DFT results

La2AsTe (space group R3m)
functional: PBEsol
lowest zone-centre optic mode frequency (negative when imaginary): 98.03 cm⁻¹
ab-plane electron-phonon resistivity at 300 K: 43.19 uOhm cm
c-axis resistivity due to electron-phonon scattering at 300 K: 161.6 uOhm cm
electron-phonon coupling strength λ: 0.314
conduction-electron mean free path at 300 K: 4.604 nm

Sr2AsCl (space group R-3m)
functional: r2SCAN
formation energy: -1.96 eV atom⁻¹

VAu (space group P4/nmm), constrained to the TiAu lattice
functional: LDA
magnetization M: 0.00 μB per atom

bismuth oxyselenide (space group I4/mmm), under uniaxial strain of -0.5% in the [100] direction
functional: AM05
mean atomic volume: 18.3 A^3/atom
measured: unstrained Bi2O2Se (I4/mmm): volume = 18.49 Å³/atom (diffraction)

Ba2MgAu (space group P4/mmm)
functional: r2SCAN
theoretical density: 5.640 g/cm3
mean nearest-neighbor separation: 3.538 Å
length of lattice vector a: 4.049 Å
c lattice constant: 8.906 Å
avg. NN distance at the Mg site (12 neighbors): 3.903 Å

BaMgO2 (space group Pnma)
functional: PBE0-1/3
calculated band gap: 6.26 eV

Mg2Zr2Al (space group I4/mmm)
functional: HSE06
remark: without LO-TO splitting
ω_max(Γ): 313 cm⁻¹

GaIn3PAs3 (space group Cm)
functional: HSE06
calculated lowest direct band-gap energy E_dir: 0.607 eV

MnHfBr6 (space group R-3)
functional: HSE06
remark: doubtful
harmonic mean of the directional hole effective masses: 2.049 m0

W2Ir3Zn (space group P4/mmm)
functional: MS2
mean atomic volume: 14.2 A^3/atom

Ag2ZnF4 (space group I-4)
functional: r2SCAN+SOC
formation energy: -1.60 eV atom⁻¹

AgZnIn2 (space group Amm2)
functional: rev-vdW-DF2
remark: doubtful: it includes the strain energy of another functional's geometry
formation energy: 0.03 eV atom⁻¹